Task: estimate the PBE result for ordered Sn₀.₅Si₀.₅O₂ (Pmn2₁) (-1.2% biaxial strain in the (001) plane).
Answer: mean atomic volume 10.1 Å3/atom

Task: estimate the HSE06@PBE result for the barium aluminum hafnium oxide BaAl₂HfO₆ (P2₁/m).
Answer: calculated band-gap energy 4.04 eV

Task: estimate the PBE+U result for Mn₂CoPO₇ (Cm).
Answer: max. atomic spin moment m_s 3.880 Bohr magnetons

Task: estimate the PBEsol result for MgAl2O4 spinel (Fd-3m).
Answer: G_VRH 98.42 GPa, aggregate Young's modulus Y (VRH) 252.2 GPa and ΔE (vs. Imma phase) -48.17 meV atom⁻¹
Experiment gives it a shear modulus of 107 GPa (cubic, 293 K, polycrystal average from single-crystal data) and a Young's modulus of 238 GPa (ceramic).

Task: estimate the HSE06@PBE result for a 2D sheet of thallium gallium telluride TlGaTe₂ (remark: doubtful).
Answer: electron affinity (EA) 3.77 eV

Task: estimate the PET-OMAD-S (machine-learned potential) result for the indium gallium aluminum antimonide InGa₂AlSb₄ (Pmm2).
Answer: formation enthalpy -0.10 eV per atom

Q: What does PBE give for α-LiAlO₂ (R-3m) (at 12 GPa) (remark: without LO-TO splitting)?
A: The highest-frequency Γ mode without LO–TO splitting is 736 cm^-1.

Task: estimate the HSE06@PBE result for the lithium bismuth niobium oxide Li₂BiNbO₆ (R3) (on the lattice of Li2TaNbO6).
Answer: calculated band-gap energy 3.00 eV

Q: What does PBE+D3(BJ) give for BiSb₅Te₆ (P3m1)?
A: The cell parameter a is 4.313 Å, the lattice parameter c is 23.48 Å, the mass per unit volume is 6.949 g/cm^3 and the ⟨d_NN⟩ is 3.031 Å.

Task: estimate the PBE+D3(BJ) result for Al₂S₂Se (P-3m1).
Answer: mean atomic volume 22.0 Å3/atom

Task: estimate the r2SCAN result for O'3-NaNiO₂ (-1.2% biaxial strain in the (001) plane).
Answer: mean atomic volume 9.6 Å3/atom
Experimentally, unstrained NaNiO2 (C2/m) has a volume of 9.98 Å³/atom (diffraction).

Task: estimate the PBE result for the cerium nickel silicide CeNiSi₂ (Cmcm).
Answer: largest Si–ligand distance in the first coordination shell 2.410 Å

Q: What does GFN1-xTB (tight binding) give for Ga₅N₄As (R3m)?
A: The elastic constant C44 is 29.99 GPa, the ν_H is 0.298, the H_V (empirical estimate) is 5.720 GPa, the polycrystalline P-wave velocity is 4.987 km s⁻¹, the polycrystalline transverse sound velocity is 2.673 km s⁻¹ and the θ_D^el is 360.2 K.

Q: What does SevenNet-0 (machine-learned potential) give for the hafnium niobium oxide HfNbO₄ (P-4m2)?
A: The formation enthalpy is -2.91 eV per atom.

Task: estimate the PBEsol result for Mg7La (P4/mmm) (+2% biaxial strain in the (001) plane).
Answer: mean atomic volume 25.0 Å3/atom

Task: estimate the MS2 result for ordered AlAs₀.₇₅Sb₀.₂₅ (Cm).
Answer: hole effective mass (harmonic mean over directions) 0.282 m_e

Q: What does PBE+D3(BJ) give for W₃MoS₂Te₆ (Pm) (+2% biaxial strain in the (001) plane, other dimensions held)?
A: The ⟨d_NN⟩ is 2.599 Å, the shortest Mo nearest-neighbour distance is 2.418 Å and the largest Mo–ligand distance in the first coordination shell is 2.843 Å.

Q: What does SCAN give for SnOS (P2₁3)?
A: The mean atomic volume is 15.6 Å3/atom.

Q: What does PBE give for GaAlAsSb (P3m1)?
A: The bulk modulus B_0 is 55 GPa.

Q: What does PBE0 give for MgHgSeTe (Pmm2) (on the lattice of MgMnSeTe)?
A: The calculated band-gap energy is 1.94 eV.

Task: estimate the PBE result for the copper gallium sulfide CuGaS₂ (P3m1) (+2% biaxial strain in the (10-10) plane) (remark: doubtful: the average over energy may be far from the value at the Fermi level itself, and can even change the other way).
Answer: density of states within about 0.2 eV of the Fermi energy 0.154 states/eV per atom

Task: estimate the AM05 result for the strontium indium titanium oxide SrIn₂TiO₆ (R32).
Answer: conduction-band effective mass 1.06 m_e

Q: What does PBE give for the magnesium cadmium mercury selenide Mg₂Cd₂HgSe₅ (P3m1)?
A: The mean atomic volume is 28.9 Å3/atom.

Task: estimate the revPBE result for the titanium chromium nitride Ti₅Cr₂N₇ (C2/m) (C2/m order with 48% unlike pairs) (remark: doubtful: it includes the strain energy of another functional's geometry).
Answer: total energy with respect to the C2/m configuration with 38% unlike-atom pairs -6.793 meV atom⁻¹